Calculated properties

Calculations on GeSe<sub>2</sub> (space group #164) with HSE06+D3 yield a net magnetic moment of 0.0 μB per atom. Calculations on PtLa<sub>2</sub>BaO<sub>5</sub> (space group #127) (temperature: 300, mass of: Ba, mass: 40.0) with Boltzmann equation in r2SCAN, with Ba's mass set to 40 yield a share of the lattice thermal conductivity that is tunnelling between modes at 300 K by the Boltzmann equation in r2SCAN, with one element's mass changed of 16.15 %, a share of the heat-carrying phonons' scattering that is by four-phonon collisions at 300 K by the Boltzmann equation in r2SCAN, with one element's mass changed of 10.4 %, a free path beyond which half of the heat is carried at 300 K by the Boltzmann equation in r2SCAN, with one element's mass changed of 9.0 nm, a lattice thermal conductivity along a at 300 K by the Boltzmann equation in r2SCAN, with one element's mass changed of 2.55 W/(m K), a lattice thermal conductivity along b at 300 K by the Boltzmann equation in r2SCAN, with one element's mass changed of 2.55 W/(m K) and a lattice thermal conductivity along c at 300 K by the Boltzmann equation in r2SCAN, with one element's mass changed of 3.16 W/(m K). Calculations on InZn<sub>2</sub>AgTe<sub>4</sub> (space group #121) with DFT-r2SCAN yield a lattice thermal conductivity along a at 300 K by the Boltzmann equation in r2SCAN of 3.85 W/(m K), a lattice thermal conductivity along b at 300 K by the Boltzmann equation in r2SCAN of 3.85 W/(m K), a lattice thermal conductivity along c at 300 K by the Boltzmann equation in r2SCAN of 3.61 W/(m K), a free path beyond which half of the heat is carried at 300 K by the Boltzmann equation in r2SCAN of 107.5 nm, a mean lattice thermal conductivity with one isotope of each element at 300 K by the Boltzmann equation in r2SCAN of 3.80 W/(m K) and a share of the heat-carrying phonons' scattering that is by four-phonon collisions at 300 K by the Boltzmann equation in r2SCAN of 21.5 %. With BSE on r2SCAN, we obtain for K<sub>3</sub>SiF<sub>7</sub> (space group #127) a linear dichroism of the F K edge of 0.76 Mb and a depth of the F K edge's first peak under the conduction band by the Bethe-Salpeter equation of 0.8 eV. Calculations on InAs<sub>2</sub>Te (space group #123) with r2SCAN+rVV10 yield a bulk modulus of 69 GPa. With DFT-r2SCAN, we obtain for NdMgNi4 (space group F-43m) a ratio of the second-greatest to the greatest of the three principal plasma energies of 1, a share of sunlight that a flat surface absorbs of 38 %, a transmittance of daylight through a film 10 nm thick of 28 %, a plasmonic quality −ε1/ε2 at 800 nm of 0.17, a reflectance at 800 nm of 63 % and a contrast of the reflectance between polarisations at 800 nm of 0 points. With DFT-r2SCAN, we obtain for Zr<sub>3</sub>GeO<sub>8</sub> (space group #121) a lattice thermal conductivity along a at 300 K by the Boltzmann equation in r2SCAN of 4.87 W/(m K), a lattice thermal conductivity along b at 300 K by the Boltzmann equation in r2SCAN of 4.87 W/(m K), a lattice thermal conductivity along c at 300 K by the Boltzmann equation in r2SCAN of 3.82 W/(m K), a free path beyond which half of the heat is carried at 300 K by the Boltzmann equation in r2SCAN of 9.6 nm, a mean lattice thermal conductivity with one isotope of each element at 300 K by the Boltzmann equation in r2SCAN of 4.55 W/(m K) and a share of the heat-carrying phonons' scattering that is by four-phonon collisions at 300 K by the Boltzmann equation in r2SCAN of 9.3 %. Calculations on Ga<sub>3</sub>LaBaO<sub>7</sub> (space group #35) with DFT-r2SCAN yield a largest coupling of a longitudinal thickness vibration of 2.1 %, a largest longitudinal piezoelectric strain coefficient of 7.1 pC/N, a largest longitudinal piezoelectric stress coefficient of 0.56 C/m², a largest transverse coefficient e31,f of a clamped film of 0.55 C/m², a largest longitudinal piezoelectric voltage coefficient of 66.1 mV m/N and a largest harvesting figure e31,f²/ε of 2.7 GPa. With DFT-r2SCAN, we obtain for Os<sub>2</sub>Ba<sub>3</sub>LiO<sub>9</sub> (space group #194) a volume of 14 Å³ per atom. Measurements on Os2Ba3LiO9 (P63/mmc) find a volume of 13.75 Å³/atom (diffraction). Calculations on Th<sub>2</sub>Tl<sub>3</sub>NaTe<sub>6</sub> (space group #12) with r2SCAN+rVV10 yield a formation energy of -1.0 eV per atom. Calculations on Mn3Al2B2 (space group Cmmm) with DFT-r2SCAN yield a width of the hyperbolic range of photon energy of 0.00 eV, a chroma C* of 6, a lightness L* of 74, a redness a* of 3, a yellowness b* of 5 and a least plasma energy over polarisations of 2.95 eV. With r2SCAN, from the optical spectrum, we obtain for Mn<sub>5</sub>B<sub>3</sub> (space group #140) a plasma energy of the free electrons of 2.90 eV.